Simulation summary

Compound, Space group, Case, Method, Remark, Result, lab value
HfZr2Nb2N5, R3m, -, r²SCAN, -, theoretical band gap 0.0 eV, -
TiAl (titanium monoaluminide), "P-6m2, #187", -, optB86b-vdW, -, volume 16 Å³/atom, -
cubic magnesium dioxide, -, "+1% biaxial strain parallel to (110), zero out-of-plane strain", HSE06@PBE, -, theoretical smallest direct gap 6.595 eV, "MgO2 (Pa-3): optical gap 4.41 eV (nanostructure, UV-Vis absorption)"
caesium silver antimony bromide double perovskite, "Fm-3m, #225", -, LAK, -, hole mass (harmonic mean over directions) 0.364 m_e, -
Al2 Se1 Te1, -, "2D sheet, in-plane strain: -1%, biaxial", PBEsol, -, "energy relative to the unstrained cell 1.833 meV/atom; mean in-plane stress, positive in tension -0.859 N/m", -
Al2 N4 Sc1 Y1, "C2/m, #12", -, WC, doubtful, mean electron mass 0.33 m_e, -
In3 Li2 Pb1 Sn2, "Pmmm, #47", "+1.5% biaxial strain parallel to (001), zero out-of-plane strain", PW91, -, "density of states at the Fermi level 0.463 states/eV per atom; mean in-plane stress, positive in tension 1.054 GPa", -
Ag2 Ga2 S3 Se1, "P1, #1", "biaxial ε∥ = +1.2%, (001) plane", PBEsol, -, theoretical band gap 0.0 eV, -
S5 Ta1 V1, "Pm, #6", under 10 GPa pressure, PBEsol, -, density of states within about 0.2 eV of the Fermi level 0.529 states/eV per atom, -
As1 Ga1 In2 Sb2, "Cm, #8", -, revPBE+D3(BJ), -, energy of formation -0.1 eV/atom, -
rhombohedral bismuth iron oxide, -, "under uniaxial strain of +2% in the [0001] direction, other dimensions fixed", PBEsol, -, "largest spin moment on one atom 3.637 μB; energy relative to the unstrained cell 1.713 meV/atom; uniaxial stress, positive in tension 2.701 GPa", "unstrained BiFeO3 (perovskite, R3c): ordered moment 3.7 μB (for Fe, neutron diffraction)"
monoclinic zirconium(IV) oxide, -, under 12 GPa pressure, PBEsol, -, longest distance from O to its first shell of neighbours 2.196 Å; change in volume -7.682 %, -